Calculated properties

According to r²SCAN, CuSn [Pnma] has an absorption of a small sphere in water (400 to 700 nm) of 10 μm²/μm³ and an absorption of a small sphere in water (700 to 1350 nm) of 2.7 μm²/μm³.
At the r²SCAN level, PtGeSe [P2_13, cubic] shows a mean Bader basin volume (Pt) of 20.3 Å³, a mean Bader basin volume (Ge) of 14.9 Å³ and a mean Bader basin volume (Se) of 20.5 Å³.
According to r2SCAN+rVV10, La8Ge3AsTe4 [R-3m, rhombohedral] has a states at the Fermi level of 0.20 per eV per atom.
According to r²SCAN, NbRu6Al5 [Cmmm, orthorhombic] has an electrons per atom (filled shells, Nb 4d) of 3.9, a band centre from the Fermi level (filled shells, Nb 4d) of -3.16 eV, an electrons per atom (filled shells, Ru 4d) of 7.5, a band centre from the Fermi level (filled shells, Ru 4d) of -2.21 eV, an electrons per atom (filled shells, Al 3p) of 2.0 and a band centre from the Fermi level (filled shells, Al 3p) of -3.54 eV.
At the r²SCAN level, BaGeO3 [P-62m] shows a formation energy of -2.42 eV/atom.
According to r2SCAN+rVV10, C28H22CuN4O6 [P-1] has a mean Bader charge (N) of -1.32 e, a mean Bader charge (H) of 0.09 e, a mean Bader charge (Cu) of 1.22 e, a mean Bader charge (C) of 0.33 e and a mean Bader charge (O) of -1.19 e.
According to r²SCAN, RbAgC2 [P4/mmm, tetragonal] has a formation energy of 0.33 eV/atom.
At the r²SCAN level, Y3Mg3PdAu2 [P-62m, hexagonal] shows a volume of 22.3 Å³/atom.
According to r2SCAN+rVV10, C6H8Ag2N4O6S [P-1, triclinic] has a volume of 10.2 Å³/atom. When it is measured, the volume is 10.87 Å³/atom (273 K, diffraction).
According to r²SCAN, cubic GaV4S8 has a permittivity at 633 nm (ε1) of 7.5 and a permittivity at 633 nm (ε2) of 9.6.
At the r²SCAN level, YbMn6Ge6 [Amm2, orthorhombic] shows a mean Bader charge (Yb) of 1.38 e, a mean Bader charge (Mn) of 0.40 e and a mean Bader charge (Ge) of -0.63 e.
According to r²SCAN, AgMg5Se6 [C2/m] has an interband ε2 (0.5 eV) of 13, an interband ε2 (0.75 eV) of 4.9, an interband ε2 (1 eV) of 5.4, an interband ε2 (1.25 eV) of 5.1, an interband ε2 (1.5 eV) of 2.3 and an interband ε2 (2 eV) of 0.80.
According to r2SCAN+rVV10, Li2SeO3 [P-1, triclinic] has a hole mass (at 18° from [011]) of 2.8 m_e, a hole mass (at 11° from [1−11]) of 3.1 m_e and a hole mass (at 26° from [10−1]) of 4.9 m_e.
At the r²SCAN level, NiIr4 [I4/m] shows an elastic constant (C16) of -40.3 GPa.
According to r²SCAN, Ca4Al5Si6 [Cmc2_1, orthorhombic] has a mean Bader basin volume (Ca) of 13.9 Å³, a mean Bader basin volume (Al) of 10.1 Å³ and a mean Bader basin volume (Si) of 34.5 Å³.
At the r²SCAN level, KCu4Se3 [P4/mmm, tetragonal] shows a permittivity at 633 nm (ε1) of 5.3 and a permittivity at 633 nm (ε2) of 2.1.